Computed values

1. dolomite CaMgC$_2$O$_6$: GGA-PBEsol calculated bandgap 5.03 eV
2. A15 V3Ir (space group Pm-3n): BLYP average volume per atom 14.2 Å³/atom; vs measured: volume = 13.70 Å³/atom (diffraction)
3. SrGa2 (space group P6/mmm): r²SCAN basal-plane ρλ 17.23 10⁻¹⁶ Ω m², c-axis resistivity–mean free path product 38.69 10⁻¹⁶ Ω m²
4. delafossite CuInO2 (space group R-3m): PET-OMAD-S (machine-learned potential) average lattice thermal conductivity at room temperature 16.50 W/(m K), lattice thermal conductivity perpendicular to the c axis at room temperature 13.32 W/(m K), κ$_L$,c(300 K) 22.87 W/(m K), average κ$_L$ at room temperature (isotopically pure) 16.84 W/(m K)